crystal, space group, case, functional, remark, result, measured
CoPtNi2, "I-4m2, No. 119", "neutral N_{i} center, supercell of 32 atoms", r²SCAN, -, spin polarisation near the Fermi level -65.60 %; largest spin moment on one atom 2.101 μB, -
ordered Sn0.5Ge0.5O2, "Pmmm, No. 47", "(100) slab, film 7.6 angstroms in thickness", LDA, -, theoretical band gap 0.2 eV, -
CaV2O6, "C2/m, No. 12", "Re_{V} center, doped with 16.7% rhenium", PBEsol, doubtful: the cell isn't fully relaxed, net spin moment of the cell 0.000 μB; largest spin moment on one atom 0.233 μB, -
Co5Pd3, "P3m1, No. 156", "(11-20) slab, film 6.5 angstroms in thickness", HSE06, "doubtful: the run may have ended in a false, metastable or unconverged electronic or spin state", work function 4.3 eV, -
Ti2RhC, "R-3m, No. 166", "(11-20) slab, film 5.9 angstroms in thickness", HSE06, -, density of states within about 0.2 eV of the Fermi level 0.336 states/eV per atom, -
BaAl2S4, "Cccm, No. 66", -, PBEsol, -, bulk modulus 36 GPa, -
UO2F2, "R-3m, No. 166", "sheet, 3L", rVV10, -, hole mass (harmonic mean over directions) 6.761 m_e, -
HfZr3W4Ag4, "I4mm, No. 107", -, r²SCAN, -, density of states within about 0.4 eV of the Fermi level 0.500 states/eV per atom; energy of mixing from HfWAg and ZrWAg in the P4/nmm structure 3.966 meV/atom, -
CuAl2AsSe2, "I-4m2, No. 119", "Br_{Se} center, substituted fraction x = 1/10", HSE06, -, theoretical widest gap near the Fermi level 1.741 eV; theoretical gap between filled and empty levels 0.000 eV, -
RbKZrCl6, "I-4, No. 82", -, r²SCAN, -, transverse speed of sound in a polycrystal 1.357 km/s; elastic Debye temperature 146.9 K, -
Pd6AgSb, P4/mmm, "neutral Ag vacancy, 32-atom cell", HSE06, -, density of states within about 0.4 eV of the Fermi level 0.563 states/eV per atom, -
PdV2S2Se4, "C2/m, No. 12", "sheet, 2L", r²SCAN+rVV10, -, mean distance to the nearest neighbour 2.404 Å; height between the outermost atoms 9.345 Å; mean spacing of the layers 5.969 Å, -
AuCu3, P63/mmc, "neutral Cu vacancy, 24-atom cell, Au-rich", r²SCAN, doubtful, formation energy 0.7 eV, -
Hf2ZrIn3, -, "(010) film, ~13 Å slab cut parallel to {110} of the tetragonal parent structure, with Sn occupying the outermost In sites", PBEsol, -, work function 3.8 eV, -
TiPt9Pd2, "P4/mmm, No. 123", "neutral V_{Pt} center (site 1 of 4), 24-atom simulation cell, with respect to the elemental phases", PBEsol, -, formation energy 1.8 eV, -
HfZrAsP, "R3m, No. 160", -, PET-OMat-S (machine-learned potential), -, shear modulus (Hill average) 74.36 GPa; Young's modulus (Hill average) 187.3 GPa; elastic constant C11 208.0 GPa; elastic constant C12 66.11 GPa; elastic constant C13 105.3 GPa; elastic constant C33 204.9 GPa, -
Ta2W3TiC6, P4mm, "V substituting for Ta (site 2 of 2), 1 in 8", r²SCAN, -, substitution energy 0.1 eV, -
KLaSiSe4, "P21, No. 4", "neutral V_{K} center, 28-atom simulation cell, with respect to the elemental phases", HSE06, doubtful: it includes the strain energy of another functional's geometry, formation energy 4.0 eV, -
RbLiO, "Pnma, No. 62", "(100) slab, film 9.7 angstroms in thickness", r²SCAN, -, surface energy 0.5 J/m2, -
Ca3YAu4, "Im-3m, No. 229", "neutral V_{Ca} center, supercell of 32 atoms", PBEsol, -, density of states within about 0.4 eV of the Fermi level 0.637 states/eV per atom, -
MgNiSi, "Pnma, No. 62", -, r²SCAN, -, density of states within about 0.4 eV of the Fermi level 0.348 states/eV per atom, -
Ga4Al3P3As4, "Imm2, No. 44", "neutral V_{Al} center (site 3 of 3), supercell of 28 atoms", r²SCAN, -, mean outward shift of the defect site's first shell of neighbours -0.024 Å; largest shift of a host atom 0.075 Å, -
Cs2TlSb, "Imm2, No. 44", "As_{Sb} center, substituted fraction x = 1/9", r²SCAN, -, theoretical widest gap near the Fermi level 0.324 eV; theoretical gap between filled and empty levels 0.324 eV, -
Pt4SSe2Te5, "P3m1, No. 156", "neutral V_{Pt} center (site 2 of 4), supercell of 36 atoms", r²SCAN+rVV10, -, mean outward shift of the defect site's first shell of neighbours 0.062 Å; largest shift of a host atom 0.206 Å, -
Ge7SSe3Te3, "Cm, No. 8", "As_{Te} center (site 2 of 3), substituted fraction x = 1/12", PBEsol, -, theoretical widest gap near the Fermi level 0.277 eV; theoretical gap between filled and empty levels 0.000 eV, -
Ca3SiO5, "P63mc, No. 186", "neutral V_{Ca} center, supercell of 36 atoms", TM, doubtful, net spin moment of the cell 2 μB, -
Sr2HgP2, Cmc21, "neutral Sr vacancy (9-fold site), 30-atom cell", BEEF-vdW, -, theoretical widest gap near the Fermi level 0.568 eV; theoretical gap between filled and empty levels 0.000 eV, -
Hg2Zn2S3Se, "Pm, No. 6", "neutral Hg_{Zn} center (next to 2 S and 2 Se), supercell of 32 atoms", HSE06, -, theoretical widest gap near the Fermi level 1.180 eV; theoretical gap between filled and empty levels 1.180 eV, -
BaGa5, "P6/mmm, No. 191", "(10-10) slab, film 7.9 angstroms in thickness", BEEF-vdW, doubtful, density of states within about 0.2 eV of the Fermi level 0.310 states/eV per atom, -
CoAlCl6, C2, "sheet, 3 layers", HISS, -, theoretical smallest direct gap 4.225 eV, -
NaHF2, "Pnnm, No. 58", "(001) slab, film 10.3 angstroms in thickness", SevenNet-0 (machine-learned potential), -, surface energy 0.3 J/m2, -
GdPdSn, P-62m, -, PET-OMat-S (machine-learned potential), -, volume 23 Å³/atom, GdPdSn (Pnma): volume 22.08 Å³/atom (diffraction)